First-principles data

crystal, space group, case, functional, remark, result, measured
orthorhombic Fe5PtPdNi, No. 25, "neutral nickel vacancy defect (VNi), 32 atoms/cell", DFT-r2SCAN, -, mean outward NN displacement Δr around the defect -0.009 Å; max. displacement of host atoms 0.080 Å, -
triclinic Cu2ZnSiTe4, No. 1, -, DFT-PBEsol, -, average volume per atom 26 Å^3/atom, -
orthorhombic dicalcium cuprate (Ca2CuO3), No. 71, "(100) slab, 4.8 Å thick layer", DFT-HSE06, -, calculated electronic band gap 0.0 eV, bulk Ca2CuO3 (Immm): band gap = 1.7 eV (electron spectroscopy)
Hf3S2SeTe3, P31m, "neutral Te vacancy, 27-atom cell", HSE06+D3(BJ), -, calculated largest gap near EF 0.729 eV; calculated energy gap between occupied and unoccupied states 0.000 eV, -
La2Pt3AgGe4, C222, "Sb substituting for Ge (site 3 of 3), 1 in 12", r2SCAN+SOC, doubtful: it includes the strain energy of another functional's geometry, substitutional energy -0.3 eV, -
La5P4As, -, "(001) film, about 11 Å thick ({110} on the underlying cubic axes)", PBEsol+SOC, -, density of states N(E) averaged over approximately EF ± 0.2 eV 0.365 states/eV per atom, -
tetragonal Hf3Si2, No. 127, "copper incorporated on the hafnium sublattice (CuHf) (6-fold site), 1 out of 18", DFT-PBEsol, -, density of states N(E) averaged over approximately EF ± 0.4 eV 0.606 states/eV per atom, -
tetragonal thallium monosulfide (101) surface, No. 140, 5.1 Å thick layer, PET-OMAD-S (machine-learned potential), -, surface energy 0.2 J/m², -
hexagonal NaBeP (11-20) surface, No. 194, 7.3 Å thick layer, PET-MAD-S 1.6 (machine-learned potential), -, surface energy 1.0 J/m², -
Sr2Pd3AlSi4, C222, "Ag substituting for Pd (5-fold site), 1 in 9", DFT-HSE06, -, density of states N(E) averaged over approximately EF ± 0.4 eV 0.310 states/eV per atom, -
Ti2Mo5, R-3m, -, rMS-RPBEl, -, density of states N(E) averaged over approximately EF ± 0.2 eV 0.781 states/eV per atom, -
PbSe, P63/mmc, "(10-10) surface, 3.6 Å film", HSE12+SOC, doubtful: it includes the strain energy of another functional's geometry, surface energy 0.4 J/m², -
skutterudite YRu4P12, -, -, SevenNet-l3i5 (machine-learned potential), -, enthalpy of formation -0.7 eV/atom, -
Zn2Cr3AlSe8, R-3m, "neutral Zn-on-Cr antisite, 28-atom cell, from the pure elements", DFT-r2SCAN, -, formation enthalpy 1.7 eV, -
α-osmium tetraphosphide (010) surface, No. 14, 14.0 Å thick layer, DFT-HSE06, -, surface energy 1.7 J/m², -
monoclinic K6H4ClF, No. 12, -, DFT-PBEsol, -, enthalpy of formation -0.9 eV/atom, -
tetragonal Ru6CoAg, No. 123, "palladium incorporated on the cobalt sublattice (PdCo), 1 out of 4", DFT-r2SCAN, -, unit-cell parameter a 3.788 Å; c 7.608 Å; average distance from the dopant site to its 12 nearest neighbors 2.687 Å; ΔV_atom/V_atom 1.100 %, -
rhombohedral RbZn2BO3Cl2, No. 155, "mercury incorporated on the boron sublattice (HgB), 1 out of 4", AM05, -, total spin magnetic moment of the cell 1 Bohr magnetons; largest local magnetic moment (spin contribution) 0.389 Bohr magnetons, -
cubic InNiGe (110) surface, No. 216, 4.2 Å thick layer, DFT (LDA), -, work function Φ 4.6 eV, -
tetragonal MgIn2Po4, No. 82, "neutral polonium-on-magnesium antisite (PoMg), 35-atom cell, chemical potentials of the pure elements", PET-MAD-S 1.6 (machine-learned potential), -, formation enthalpy 2.4 eV, -
Co5Ni4Ag3, Cm, -, BEEF-vdW, doubtful: it includes the strain energy of another functional's geometry, enthalpy of formation 0.3 eV/atom, -
rhombohedral BeCd2Zn5Te8, No. 160, "neutral tellurium-on-cadmium antisite (TeCd) (site 2 of 2), 48-atom cell, chemical potentials of the pure elements", DFT-r2SCAN, -, formation enthalpy 2.9 eV, -
MgGeAs2, I-42d, "Mo substituting for Ge, 1 in 8", DFT (LDA), doubtful: it includes the strain energy of another functional's geometry, substitutional energy 1.8 eV, -
ScZnSn, Pnma, "(010) surface, 6.4 Å film", DFT-HSE06, -, calculated electronic band gap 0.0 eV, -